Computed values

crystal & space group & system & theory & result & measured \\
\hline
Sn2GePb2 & No. 44 & - & PET-OMAD-S (machine-learned potential) & Hill shear modulus 14.39 GPa; Young's modulus (Voigt–Reuss–Hill average) 38.28 GPa; Hill-averaged Poisson ratio 0.330; longitudinal wave velocity of the polycrystalline aggregate 2.862 km/s; transverse acoustic velocity v_T in polycrystalline form 1.442 km/s; elastic Debye temperature θ_D 147.5 K & - \\
GdAuSn & No. 216 & on the lattice of ScAuSn & MACE-MPA-0 (machine-learned potential) & Hill shear modulus 42.53 GPa; Young's modulus (Voigt–Reuss–Hill average) 116.3 GPa; C11 203.9 GPa; C12 118.0 GPa; C44 42.24 GPa; Hill-averaged Poisson ratio 0.368 & - \\
HfVCl8 & No. 3 & - & PET-OMat-S+D3(BJ) (machine-learned potential) & Hill shear modulus 5.38 GPa; Young's modulus (Voigt–Reuss–Hill average) 14.04 GPa; Hill-averaged Poisson ratio 0.304 & - \\
GaAl3Se6 & No. 8 & - & SevenNet-0 (machine-learned potential) & Hill shear modulus 22.41 GPa; Young's modulus (Voigt–Reuss–Hill average) 58.93 GPa; Hill-averaged Poisson ratio 0.315; longitudinal wave velocity of the polycrystalline aggregate 4.278 km/s; transverse acoustic velocity v_T in polycrystalline form 2.224 km/s; elastic Debye temperature θ_D 261.0 K & - \\
Ga3AlAs3Sb & No. 156 & - & DFT (PBEsol) & Hill shear modulus 33.21 GPa; Young's modulus (Voigt–Reuss–Hill average) 84.64 GPa; C11 107.1 GPa; C12 46.06 GPa; C13 29.76 GPa; C33 137.2 GPa & - \\
Ba2TiTaO6 & No. 123 & - & MACE-MPA-0 (machine-learned potential) & Hill shear modulus 86.66 GPa; Young's modulus (Voigt–Reuss–Hill average) 216.9 GPa; C11 292.1 GPa; C12 99.23 GPa; C13 87.55 GPa; C33 200.1 GPa & - \\
Mn2CoNiGe2 & No. 187 & - & MACE-MPA-0 (machine-learned potential) & Hill shear modulus 63.27 GPa; Young's modulus (Voigt–Reuss–Hill average) 164.1 GPa; C11 279.6 GPa; C12 129.4 GPa; C13 61.95 GPa; C33 189.8 GPa & - \\
CoCu & No. 166 & - & MACE-MPA-0 (machine-learned potential) & Hill shear modulus 76.98 GPa; Young's modulus (Voigt–Reuss–Hill average) 201.4 GPa; C11 331.1 GPa; C12 149.3 GPa; C13 84.36 GPa; C33 292.1 GPa & - \\
PbSi3C4 & No. 38 & - & PET-MAD-S 1.6 (machine-learned potential) & Hill shear modulus 123.1 GPa; Young's modulus (Voigt–Reuss–Hill average) 297.1 GPa & - \\
L12 FeNi3 & - & - & SevenNet-l3i5 (machine-learned potential) & Hill shear modulus 85.63 GPa; Young's modulus (Voigt–Reuss–Hill average) 224.3 GPa; C11 266.0 GPa; C12 161.7 GPa; C44 119.4 GPa; Hill-averaged Poisson ratio 0.310 & C11 246 GPa (298 K), C12 153.8 GPa (rectangular parallelepiped resonance), C44 123 GPa (rectangular parallelepiped resonance) \\
Ti2VMn2Zn3 & No. 38 & - & MACE-MPA-0 (machine-learned potential) & Hill shear modulus 47.68 GPa; Young's modulus (Voigt–Reuss–Hill average) 124.0 GPa & - \\
wurtzite BP & P63mc & - & DFT (PBE) & Hill shear modulus 163.0 GPa; Young's modulus (Voigt–Reuss–Hill average) 366.4 GPa; C11 402.9 GPa; C12 56.78 GPa; C13 22.84 GPa & BP (F-43m): shear modulus 136 GPa, Young's modulus 324 GPa \\